DFT results

As measured, Y3Al5O12 (Ia-3d) has a = 12.01 Å. Calculations on YAG (Y3Al5O12) with vdW-DF-cx yield a lattice constant a of 12.014 Å.
In experiments on FeCr2O4 (Fd-3m), a = 8.392 Å (powder XRD). Calculations on chromite (FeCr2O4) with DFT-r2SCAN yield a lattice constant a of 8.352 Å.
As measured, KN3 (I4/mcm) has a static permittivity of 6.9. With HSEsol, we obtain for tetragonal KN3 a static dielectric constant κ of 5.6.
Measurements on In2O3 (Ia-3) find a formation enthalpy of -925.8 kJ/mol, or -1.919 eV/atom (298 K, Kubaschewski thermochemical tables). With r2SCANh, we obtain for bixbyite In2O3 in No. 206 a formation enthalpy of -1.85 eV/atom.
Experiment gives GeO2 (P3121) a formation enthalpy of -558.35 kJ/mol (hexagonal, 298 K). With DFT-r2SCAN, we obtain for alpha-quartz GeO2 a formation enthalpy of -1.71 eV/atom.
In experiments on NiO (Fm-3m), the C44 is 105 GPa. Calculations on rock-salt NiO with r2SCANh yield a stiffness matrix element C33 of 412 GPa, a stiffness matrix element C44 of 92.4 GPa and a stiffness matrix element C66 of 92.4 GPa.
Experimentally, ScIr2 (Fd-3m) has a formation enthalpy of -198.9 kJ/mol (powder, direct synthesis calorimetry). With r2SCAN+rVV10, corrected for spin-orbit coupling, we obtain for C15 ScIr2 in Fd-3m a formation enthalpy of -0.80 eV/atom.
With DFT-PBE, we obtain for Bi1 Gd1 Pd1 in No. 216 (remark: in its own antiferromagnetic order) a total magnetic moment per atom of 0.00 μ_B/atom.
Measurements on Mo3Si (Pm-3n) find a = 4.888 Å (A15). Calculations on A15 Mo3Si with vdW-DF2 yield a lattice constant a of 5.005 Å.
As measured, Zr (P63/mmc) has a shear modulus of 34.8 GPa, a Young's modulus of 98 GPa (hcp), a Poisson's ratio of 0.33 (298 K, crystal bar), a C11 of 143.4 GPa (single crystal, ultrasonic), a C12 of 72.8 GPa (single crystal, ultrasonic) and a C13 of 65.3 GPa (single crystal, 298 K). With DFT (LDA), we obtain for alpha-Zr a polycrystalline shear modulus G of 28.8 GPa, a tensile modulus (isotropic) of 79.0 GPa, a Poisson's ratio (polycrystalline average) of 0.373, a stiffness matrix element C11 of 148 GPa, a stiffness matrix element C12 of 71.1 GPa and a stiffness matrix element C13 of 80.9 GPa.
Calculations on 2H-SnS2 in No. 164 with BLYP (remark: it relaxed far from the starting structure) yield a mean atomic volume of 44.6 Å^3/atom.
With DFT-r2SCAN, we obtain for D022 TiAl3 a mean atomic volume of 15.6 Å^3/atom.